Simulation summary

* Y3Lu2P4 (space group C2/m): r2SCAN meta-GGA V/N 24.0 A^3/atom
* zinc imide (space group Cc): r2SCAN meta-GGA V/N 10.4 A^3/atom
* Y2Au4InSn (space group R-3m): r2SCAN meta-GGA V/N 21.2 A^3/atom
* CuPrTe2 (space group P2_1/c): DFT (PBE) V/N 27.9 A^3/atom
* CrRaO3 (space group P6_3/mmc): r²SCAN+U V/N 14.5 A^3/atom
* MnK4SCl4 (space group P3m1): r²SCAN+rVV10 V/N 27.8 A^3/atom
* CrMnLiF6 (space group P-31c): r²SCAN+U V/N 11.2 A^3/atom
* Zn2Ca7N10 (space group I4/mmm): r2SCAN meta-GGA V/N 14.6 A^3/atom
* PtPoO4 (space group P2_1/c): r²SCAN+rVV10 V/N 12.0 A^3/atom
* cubic SrHfO3 (space group Pm-3m): r2SCAN meta-GGA V/N 13.9 A^3/atom
* RuNa2O4 (space group P-62m): r2SCAN meta-GGA V/N 12.9 A^3/atom; vs observed: RuNa2O4 (P21/c): volume 12.79 Å³/atom (diffraction)
* V2LiF6 (space group P321): r²SCAN+U V/N 10.9 A^3/atom